According to SevenNet-0 (machine-learned potential), W2AlN3 (P-6m2) has a volume of 9.9 Å3/atom.
According to PBE+D3(BJ), CuGaCl4 (Cmmm, #65) has a volume of 20.8 Å3/atom. In experiments on CuGaCl4 (P-42c), the volume is 24.90 Å³/atom (288 K, diffraction).
According to DFT-PBEsol, TaVC2 (P4/mmm, #123) has a volume of 10.0 Å3/atom.
According to DFT-PBEsol, rock-salt silicon carbide (uniaxial [111] strain of +1.2%) has a volume of 8.4 Å3/atom. As measured, unstrained SiC (R3m) has a volume of 10.33 Å³/atom (diffraction).
At the SevenNet-l3i5 (machine-learned potential) level, Ti2VPtAl4 (Pmmm, #47) (under 4 GPa) shows a volume of 14.6 Å3/atom.
According to SevenNet-0 (machine-learned potential), tantalum (Im-3m, #229) (under 8 GPa) has a volume of 17.6 Å3/atom. In the lab, Ta (Im-3m) at ambient pressure shows a volume of 18.06 Å³/atom (diffraction).
At the PET-OMAD-S (machine-learned potential) level, In2Ga3Al3N8 (Pm) (-1% biaxial strain in the (100) plane) shows a volume of 11.9 Å3/atom.
According to DFT-r2SCAN, L12 Fe3Ge (remark: doubtful) has a volume of 12.3 Å3/atom. Experiment gives Fe3Ge (P63/mmc) a volume of 12.21 Å³/atom (diffraction).
At the DFT (LDA) level, zinc silicon nitride (P-6m2, #187) shows a volume of 11.2 Å3/atom.
According to DFT-PBEsol, ZrGe3Si2N8 (C2) (+1.5% biaxial strain in the (001) plane) has a volume of 11.4 Å3/atom.
At the Vashishta (force field) level, beta-quartz silica (uniaxial [0001] strain of -0.5%) shows a volume of 13.3 Å3/atom. Experimentally, unstrained SiO2 (P6222) has a volume of 13.23 Å³/atom (diffraction).
At the DFT-r2SCAN level, BaCaTi2O6 (P4/mmm, #123) ((110) biaxial strain, ε = +3%) shows a volume of 12.6 Å3/atom.